Simulation summary

Crystal; Symmetry; System; Method; Remark; Result; experiment
tetragonal RuRhAl; I4mm; -; PET-OMat-S (machine-learned potential); -; V/N 13.8 A^3/atom; -
trigonal MgCdZn2O4; P3m1; -2% uniaxial strain along [1-100]; PBEsol; -; "lattice parameter along the a axis 3.270 Å; c 21.79 Å; D_calc 5.377 g/cm^3; mean nearest-neighbor separation 1.988 Å; minimum first-shell coordination distance d_min of Mg 1.956 Å; first-shell Mg bond distance (max.) 1.991 Å"; -
rhombohedral Mg2SnGeO6; R3; -; SevenNet-0 (machine-learned potential); -; V/N 10.9 A^3/atom; -
trigonal CdS; P3m1; -1.5% biaxial strain in the (0001) plane; PBEsol; -; "hole effective mass (harmonic mean over directions) 0.296 mₑ; E_strain 3.935 meV per atom; mean in-plane stress (negative in compression) -1.518 GPa"; unstrained CdS (wurtzite, zincblende): hole mass = 0.8 m_e (300 K)
trigonal Nb2W2Se5Te3; P3m1; +0.5% biaxial strain in the (0001) plane; rev-vdW-DF2; -; V/N 23.2 A^3/atom; -
MnFe2Pt4Ni5; Pmm2; -; r2SCAN; -; magnetic moment 1.28 μB/atom; -
tetragonal PbH2GeO4; I-42d; at 6 GPa; PBEsol; -; V/N 10.9 A^3/atom; -
orthorhombic WNbSi2; Pmc21; -; SevenNet-0 (machine-learned potential); -; bulk modulus B0 201 GPa; -
Hf3Ru2; P63/m; -; PBE; doubtful; density of states N(E) averaged over approximately EF ± 0.2 eV 0.775 states/eV per atom; -
rhombohedral TlScSe2; R-3m; -; r2SCAN; doubtful; average electron effective mass 0.89 mₑ; -
hexagonal Ca3CrN3; P63/m; at 5 GPa; LDA; doubtful; density of states N(E) averaged over approximately EF ± 0.4 eV 0.513 states/eV per atom; -
hexagonal SnO2; P63/mmc; -; PBEsol; -; V/N 28.8 A^3/atom; SnO2 (P42/mnm): volume = 11.92 Å³/atom (diffraction)